Formula & Symmetry & System & Functional & Remark & Result & lab value \\
\hline
CsTl2TaSe4 & I-42m & - & HSE & - & calculated smallest direct gap 3.032 eV; hole mass (harmonic mean over directions) 0.581 m_e & - \\
In$_2$ScTe$_4$ & Imma, no. 74 & - & GGA-PBEsol & - & volume 32.7 Å³ per atom & - \\
Al$_5$As$_2$GaNP$_3$ & Pm, no. 6 & - & r²SCAN & - & shear modulus (Hill average) 52.75 GPa; Young's modulus (Hill average) 132.8 GPa; Poisson's ratio (Hill average) 0.259; Vickers hardness (empirical estimate) 7.965 GPa; longitudinal speed of sound in a polycrystal 6.993 km/s & - \\
AgCaSi$_2$Zn & F222, no. 22 & ordered F222 structure & GGA-PBEsol & - & density of states within about 0.4 eV of the Fermi level 0.209 states/eV per atom; energy relative to the I-4m2 order -1.106 meV/atom & - \\
Co$_3$Pd$_5$ & P4/mmm, no. 123 & - & r²SCAN & - & lowest optical phonon at the zone centre (negative if imaginary) 61.21 cm⁻¹ & - \\
C5H6IN3O2 & P212121 & - & r2SCAN+D3(BJ) & doubtful & hole mass (harmonic mean over directions) 7.586 m_e & - \\
Nb$_7$Ni$_6$ μ phase & - & under uniaxial strain of +1% in the [1-100] direction & GGA-PBEsol & - & density of states within about 0.4 eV of the Fermi level 1.025 states/eV per atom; energy relative to the unstrained cell 1.021 meV/atom; uniaxial stress, positive in tension 2.623 GPa & - \\
wurtzite InP & P6$_3$mc, no. 186 & - & vdW-DF-cx & - & hole mass (harmonic mean over directions) 0.130 m_e & InP (P63mc): hole mass 0.81 m_e (nanostructure, along c, magneto-photoluminescence up to 29 T) \\
Fe2Ni5Zn & I4/mmm & - & MACE-MPA-0 (machine-learned potential) & - & shear modulus (Hill average) 73.88 GPa; Young's modulus (Hill average) 193.5 GPa; elastic constant C11 207.5 GPa; elastic constant C12 137.2 GPa; elastic constant C13 146.7 GPa; elastic constant C33 265.2 GPa & - \\
CdSeZr$_3$ & Cmcm, no. 63 & - & TM & doubtful: it includes the strain energy of another functional's geometry & energy of formation -0.51 eV per atom & - \\
Ir$_3$Rh$_5$ & P4/mmm, no. 123 & - & r2SCAN-L & - & density of states within about 0.2 eV of the Fermi level 1.181 states/eV per atom & - \\
VSn2PtSe8 & P3m1 & - & MS-PBEl & doubtful: it includes the strain energy of another functional's geometry & energy of formation -0.35 eV per atom & - \\
C$_2$SiTi & P6$_3$mc, no. 186 & - & LDA & - & hole mass (harmonic mean over directions) 0.624 m_e & - \\
Co$_6$IrPt & P4/mmm, no. 123 & - & SevenNet-l3i5 (machine-learned potential) & - & lowest optical phonon at the zone centre (negative if imaginary) 45.35 cm⁻¹ & - \\
B2 FeRh & Pm-3m & - & r²SCAN & - & energy of formation -0.24 eV per atom & - \\
AsOYZn & P4/nmm, no. 129 & - & HSE & - & energy of formation -2.01 eV per atom & - \\
CuAu-type CuInS$_2$ & - & under uniaxial strain of -0.5% in the [110] direction & HSE & - & calculated smallest direct gap 1.248 eV; median energy of the optical transitions 6.465 eV; energy relative to the unstrained cell 0.126 meV/atom; uniaxial stress, positive in tension -0.160 GPa & unstrained CuInS2 (chalcopyrite, I-42d): band gap 1.53 eV (300 K) \\
Mo$_2$Nb$_3$W$_2$ & R-3m, no. 166 & - & optB86b-vdW & - & density of states within about 0.2 eV of the Fermi level 0.525 states/eV per atom & - \\
Cd$_3$Se$_2$Sn$_2$Te$_3$ & C2/m, no. 12 & - & PET-OMAD-S (machine-learned potential) & - & lowest optical phonon at the zone centre (negative if imaginary) 19.45 cm⁻¹ & - \\
B2 AlRh & - & biaxially strained by +1.5% in the (001) plane & MACE-MPA-0 (machine-learned potential) & - & volume 13.8 Å³ per atom & - \\
B-O$_5$Ta$_2$ & C2/c, no. 15 & - & evGW0@r2SCAN & - & calculated smallest direct gap 5.150 eV & O5Ta2 (Amm2): band gap 4.0 eV (powder, diffuse reflectance) \\
Re3S3Se2Te & P3m1 & - & LDA & - & density of states within about 0.2 eV of the Fermi level 0.916 states/eV per atom; largest spin moment on one atom 0.000 μB & - \\
Br$_3$HSi & P6$_3$, no. 173 & P = 2 GPa & vdW-DF-cx & - & volume 24.8 Å³ per atom & - \\
AlB$_2$BiO$_6$ & C2, no. 5 & - & GGA-PBEsol & - & volume 14.1 Å³ per atom & - \\